First-principles data

Ca2MgPd2 (Immm) by HSE06 hybrid DFT -> V/N 23.1 Å³/atom
wurtzite CdO, started as wurtzite by vdW-DF3-opt2 -> V/N 16.6 Å³/atom; vs lab value: CdO (Fm-3m): volume = 12.94 Å³/atom (diffraction)